## cubic perovskite strontium titanate
DD-RSH-CAM with spin-orbit coupling results
theoretical DD-RSH-CAM direct–fundamental gap difference Eg,dir − Eg: 0.43 eV

## LiHgAsO₄(100) surface (Pnma)
DFT (r2SCAN) results
γ_surf: 0.38 J m⁻²

## iron niobium sulfide FeNb₃S₆ (P6₃22)
r2SCAN, for its lowest face results
E_surf: 0.62 J m⁻²
WF: 4.36 eV

## calcium hafnium oxide Ca₂Hf₃O₈ (C2/m), (311̄)-oriented surface
DFT (r2SCAN) results
γ_surf: 0.98 J m⁻²

## Mg2InSbN4 (Pmn21), (230) surface
DFT (r2SCAN) results
γ_surf: 1.43 J m⁻²

## Ni2Be (I4/mmm), (001) surface
DFT (r2SCAN) results
γ_surf: 2.66 J m⁻²

## scandium aluminum hydride Sc₂AlH₂ (P3̄m1)
DFT (r2SCAN) results
enthalpy of formation: -0.54 eV per atom

## manganese selenite (MnSeO₃) (P2₁/c)
r2SCAN+U results
largest site-resolved magnetic moment: 4.20 Bohr magnetons
magnetization: 0.00 T
E(lowest non-FM order) − E(FM): -7 meV per magnetic atom
measured: MnSeO3 (perovskite, Pnma): ordered moment 4.64 μB (for Mn, 2.6 K, neutron powder diffraction)

## nickel gold silicide Ni₄Au₂Si₇ (C2/m)
DFT (r2SCAN) results
shear modulus μ: 73 GPa
Young's modulus: 192 GPa

## strontium gallium nitride Sr₃Ga₂N₄ (Pnna)
hybrid DFT (HSE06) results
theoretical energy band gap: 2.81 eV

## zinc-blende gallium antimonide (F4̄3m)
hybrid DFT (HSE06) results
theoretical minimum direct band gap: 0.88 eV
theoretical fundamental gap including spin–orbit effects: 0.64 eV
measured: band gap 0.72 eV (cubic, 300 K), band gap 0.7 eV (zincblende, 300 K)

## strontium calcium oxide SrCa₅O₆ (P3̄m1)
DFT (r2SCAN) results
enthalpy of formation: -3.17 eV per atom

## inverse perovskite Tm₃InN(110) surface
DFT (r2SCAN) results
γ_surf: 1.56 J m⁻²

## zircon-type ScPO4 (I41/amd), interstitial Li
r2SCAN, against HSE06's band edges results
donor depth below Ec: 1.29 eV
trap depth of the deepest defect level, relative to the nearest band edge: 1.29 eV

## barium hafnium oxide Ba₂HfO₄ (I4/mmm)
derived from HSE06, and from the study of self-trapping (r2SCAN, with the carrier's self-interaction removed), with any spin-orbit correction results
theoretical Eg (incl. any SOC shift) − STH level depth: 3.43 eV

## yttrium nitride Y₄N₃ (R3̄m)
DFT (r2SCAN) results
volume per atom: 17.4 Å³ per atom

## RbK₂TbV₂O₈(0001) surface (P3̄m1)
r2SCAN+rVV10 results
remark: 4f levels left out
electron affinity Eea calculated with a semilocal XC functional: 2.54 eV
semilocal IP: 6.33 eV

## MgTi (Cmme)
DFT (PBEsol) results
area-averaged γ of the equilibrium crystal shape (ECS): 1.33 J m⁻²
surface area fraction of the dominant form on the equilibrium crystal shape: 26 %
flatness of the minimum-surface-energy crystal shape: 1.229
elongation of the equilibrium crystal habit: 1.04
Wadell sphericity of the Wulff polyhedron: 0.93
5 nm particle formation energy: 0.241 eV per atom

## YNiC2 (Amm2)
DFT (r2SCAN) results
elongation of the equilibrium crystal habit: 1.08
flatness of the minimum-surface-energy crystal shape: 1.19
area-averaged γ of the equilibrium crystal shape (ECS): 1.56 J m⁻²
5 nm particle formation energy: -0.278 eV per atom
Wadell sphericity of the Wulff polyhedron: 0.89

## calcium titanium platinum phosphide Ca₂TiPt₇P₃ (I4̄m2), (116)-oriented surface
BEEF-vdW, on RPBE's structures results
adsorption energy ΔE_ads of CO calculated with the BEEF-vdW functional: -1.026 eV

## Ag₂CdSnSe₂S₂ (C2), Rh substituting for Sn
r2SCAN+rVV10, against HSE06's band edges results
donor depth below Ec: 0.39 eV
trap depth of the deepest defect level, relative to the nearest band edge: 0.39 eV
defect PL peak position: 0.46 eV
classical energy barrier to non-radiative capture at the defect: 0.32 eV

## Ba2Ta2O7 (Cmcm)
r2SCAN, harmonic results
lowest Γ-point optical phonon frequency (r2SCAN, negative if imaginary): 20 1/cm
maximum Γ-point phonon frequency ω_max (r²SCAN, no non-analytic term correction): 866 1/cm
lowest wavenumber of the cell-doubling phonons calculated with r2SCAN (negative if imaginary): 17 1/cm
r²SCAN minimum phonon frequency (negative if imaginary, otherwise set to 0): 0 1/cm
highest r2SCAN phonon frequency: 873 1/cm
average phonon frequency (r2SCAN): 319 1/cm

## zirconium nickel hydride ZrNiH₃ (Cmcm)
DFT (r2SCAN) results
B0: 161 GPa

## scandium nickel telluride Sc₄NiTe (Pnma)
r2SCAN, with faces that a learned potential relaxed and DFT didn't results
nanoparticle formation energy ΔEf at a size of 5 nm, using slab models relaxed only with a machine-learned interatomic potential: -0.420 eV per atom